Computed values

[PBEsol] Sc3BiO6 (#146): shear modulus (Hill average) = 68.16 GPa, Young's modulus (Hill average) = 178.6 GPa, elastic constant C11 = 278.6 GPa, elastic constant C12 = 142.8 GPa, elastic constant C13 = 102.1 GPa
[PBE] TaSiCSn (#156): energy of formation = 0.56 eV/atom
[GW (G0W0@PBE)] 3C-aluminium nitride: computed band gap = 4.72 eV; vs experimental value: band gap 5.34 eV (zinc blende, indirect)
[PBE] TmErCo2As2 (#194): energy of formation = -0.84 eV/atom
[PBEsol] ordered Hf0.5Zr0.5O2 (#88), -1.2% [001] uniaxial strain: energy relative to the unstrained cell = 1.767 meV/atom, uniaxial stress, positive in tension = -3.942 GPa
[PBE+D3(BJ)] InSe (F-43m): density of states within about 0.2 eV of the Fermi level = 0.594 states/eV per atom, mean Fermi velocity = 4.788 10⁵ m/s, energy relative to the P63/mmc structure = 259.2 meV/atom
[HSE06@PBE] ordered Sn0.25Si0.75 (#115): computed smallest direct gap = 0.961 eV
[PET-OMat-S (machine-learned potential)] D019 WCo3 (P63/mmc): energy of formation = -0.10 eV/atom
[GW (G0W0@PBE)] 1T-hafnium(IV) sulfide (#164), strained +1.5% in shear between [1-100] and [0001]: computed band gap = 1.78 eV; vs experimental value: unstrained HfS2 (CdI2-type layered hexagonal, P-3m1): band gap 2.01 eV (single crystal, 300 K, optical absorption)
[PBEsol] Ca2ZrRuO6 (#225): density of states within about 0.2 eV of the Fermi level = 0.274 states/eV per atom, spin polarisation near the Fermi level = -66.53 %, largest spin moment on one atom = 1.390 μB
[PBEsol] ordered YSc0.5In0.5N2 (#160), biaxially strained by -4.5% in the (0001) plane, cell otherwise fixed (remark: doubtful): static permittivity = 45.6
[r2SCAN] BaSiCO (P3m1), on the lattice of EuSiCO: computed band gap = 0.00 eV
[PBEsol] Li2RbBiI6 (#225): density = 3.433 g/cm³, mean distance to the nearest neighbour = 3.354 Å, lattice constant a = 12.74 Å, mean distance from the Li site to its 12 nearest neighbours = 4.508 Å
[PBE] NiAs2Se6 (#162): density = 5.718 g/cm³, mean distance to the nearest neighbour = 2.512 Å, lattice constant a = 6.737 Å, lattice constant c = 5.041 Å, mean distance from the Se site to its 2 nearest neighbours = 2.580 Å
[PET-OMat-S (machine-learned potential)] WCoPtNi (#47): energy of formation = -0.04 eV/atom
[AM05] HfSiC2 (#156), -2% [0001] uniaxial strain (remark: doubtful): hole mass (harmonic mean over directions) = 2.630 m_e
[PBEsol] Ga3ScAl2N6 (#157), (0001) biaxial strain, ε = +0.5%: energy relative to the unstrained cell = 0.571 meV/atom, mean in-plane stress, positive in tension = 1.925 GPa
[PBEsol] MgZnHgTe3 (#44), (001) biaxial strain, ε = -2%: hole mass (harmonic mean over directions) = 0.178 m_e, energy relative to the unstrained cell = 3.884 meV/atom, mean in-plane stress, positive in tension = -0.961 GPa
[PBE] InMnO3 (#194), using the InCoO3 cell parameters: density of states within about 0.2 eV of the Fermi level = 0.167 states/eV per atom, spin polarisation near the Fermi level = -15.32 %
[rev-vdW-DF2] Ti2Mo2CN3 (#156), -1% [0001] uniaxial strain (remark: doubtful): net moment = 0.12 μB/atom
[optB88-vdW] MnFeSe2 (#164), -0.8% [0001] uniaxial strain: computed band gap = 0.00 eV
[PET-OMAD-S (machine-learned potential)] ZrSi5Ge6 (#25): energy of formation = 0.13 eV/atom
[PET-MAD-S 1.6 (machine-learned potential)] LaRu2Cd2B (#123): elastic constant C44 = 47.04 GPa, Poisson's ratio (Hill average) = 0.312, longitudinal speed of sound in a polycrystal = 4.793 km/s, transverse speed of sound in a polycrystal = 2.508 km/s, elastic Debye temperature = 317.6 K
[PBE] hexagonal close-packed lutecium, uniaxially strained by -2.25% along [0001], zero transverse strain: mean distance to the nearest neighbour = 3.352 Å, shortest distance from Lu to its first shell of neighbours = 3.352 Å, longest distance from Lu to its first shell of neighbours = 3.503 Å
[PBE+D3(BJ)] GaYN2 (#115): bulk modulus = 133 GPa
[PW91] NaLiTaNbO6 (R3): hole mass (harmonic mean over directions) = 2.342 m_e
[MACE-MPA-0 (machine-learned potential)] pyrophanite (MnTiO3) (R-3): volume = 11.4 Å³/atom; vs experimental value: volume 10.89 Å³/atom (diffraction)
[LDA] zinc-blende germanium carbide (#216): bulk modulus = 197 GPa
[PBEsol] gallium monoarsenide (#205), using the InAs cell parameters: mean distance to the nearest neighbour = 2.491 Å, mean distance from the Ga site to its 4 nearest neighbours = 2.646 Å
[PBE+D3(BJ)] wurtzite boron monophosphide: lattice constant a = 3.170 Å, lattice constant c = 5.259 Å, density = 3.031 g/cm³, mean distance to the nearest neighbour = 1.947 Å, shortest distance from B to another atom = 1.947 Å; vs experimental value: BP (sphalerite, F-43m): density 2.97 g/cm³ (theoretical (X-ray) density)
[RPBE] tetragonal rutile tin(IV) oxide, (001) biaxial strain, ε = +3%: volume = 13.4 Å³/atom; vs experimental value: unstrained SnO2 (P42/mnm): volume 11.92 Å³/atom (diffraction)
[LDA] WSnS4 (#187) (remark: doubtful: it includes the strain energy of another functional's geometry): energy of formation = -0.52 eV/atom